rMS-RPBEl gives ordered CsAl0.5In0.5C2O6 in P-1 a formation energy of -1.63 eV per atom.
As measured, WS2 (P-6m2) has an optical gap of 1.97 eV (film, 1 layer, optical absorption edge). HSE06+D3 predicts that WS2 (tungsten(IV) sulfide) in P-6m2 (+1.5% equibiaxial strain in (0001)) has a computed energy gap of 1.51 eV.
rev-vdW-DF2 gives Ge3Si6C5 in R3m a V/N of 13.1 Å3/atom.
PET-OMat-S (machine-learned potential) predicts that ZrMnIr in Imma has a formation energy of -0.62 eV per atom.
MACE-MPA-0 (machine-learned potential) predicts that FeGaZn in Pmmm has an arithmetic mean of the Voigt and Reuss shear moduli of 55.46 GPa, an isotropic Young's modulus in the Voigt–Reuss–Hill (VRH) scheme of 141.9 GPa, a VRH Poisson's ratio of 0.280, a longitudinal sound velocity vl (polycrystalline) of 5.212 km/s, a S-wave velocity of the polycrystalline material of 2.883 km/s and an elastic Debye temperature θD of 380.8 K.
DFT (PBEsol) predicts that RuCo3Ni3 in R3m (+2.25% equibiaxial strain in (0001)) has a V/N of 11.3 Å3/atom.
In experiments on FeN (F-43m), the volume is 9.99 Å³/atom (diffraction). CHGNet 0.3.0 (machine-learned potential) predicts that FeN (iron mononitride) in I4/mmm has a V/N of 8.4 Å3/atom.
WC predicts that ScPt2Cu in P4/mmm has a near-Fermi-level density of states (DOS, window half-width ≈ 0.2 eV) of 0.167 states/eV per atom and an avg. Fermi velocity vF of 5.346 10⁵ m/s.
r2SCAN meta-GGA gives wolframite-type indium orthovanadate (biaxially strained by +2% in the (100) plane, cell otherwise fixed) a ⟨dNN⟩ of 1.852 Å, a minimum first-shell distance around In of 2.111 Å and a longest In bond length in the first coordination shell of 2.342 Å.
DFT (PBEsol) gives CdLa2MnO6 in R-3 a formation energy of -2.57 eV per atom.
SevenNet-0 (machine-learned potential) gives RuAg3Cu4 in P2/m an arithmetic mean of the Voigt and Reuss shear moduli of 30.42 GPa, an isotropic Young's modulus in the Voigt–Reuss–Hill (VRH) scheme of 84.21 GPa, a VRH Poisson's ratio of 0.384, a longitudinal sound velocity vl (polycrystalline) of 4.106 km/s, a S-wave velocity of the polycrystalline material of 1.780 km/s and an elastic Debye temperature θD of 244.5 K.
HSE06 hybrid DFT predicts that ordered W0.75Mo0.25O3 in I4mm has an absorption edge at α = 10 μm⁻¹ of 2.619 eV, a R at 589 nm of 20.70 %, a refractive index at 589 nm of 2.669, a refractive index at 193 nm of 1.513 and an extinction coefficient κ (λ = 193 nm) of 1.809.
BLYP predicts that ScPd6Sb in P4/mmm (+2.4% equibiaxial strain in (100)) has a near-Fermi-level density of states (DOS, window half-width ≈ 0.2 eV) of 0.382 states/eV per atom.
DFT-LDA predicts that VMo8 in I4/mmm (+1.6% biaxial strain in the (001) plane) has a near-Fermi-level density of states (DOS, window half-width ≈ 0.2 eV) of 0.570 states/eV per atom, a strain energy Es of 12.42 meV atom⁻¹ and a mean in-plane normal stress in the tension-positive convention of 8.180 GPa.
r2SCAN meta-GGA predicts that Mg2PtPd3 in Cmmm (+1.5% equibiaxial strain in (001)) has a longest Pd bond length in the first coordination shell of 2.929 Å and a strain perpendicular to the (001) plane of -2.322 %.
DFT-LDA gives CaCrCl6 in R-3 a V/N of 21.3 Å3/atom.